DFT results

Within CHGNet 0.3.0+D3(BJ) (machine-learned potential), tin dioxide (SnO₂) (P4₂/nmc) is found to have a volume per atom of 11.6 Å3/atom. Experimentally, SnO2 (P42/mnm) has a volume of 11.91 Å³/atom (diffraction).
Within DFT-PBE, RhCo (P-6m2) is found to have a volume per atom of 12.9 Å3/atom.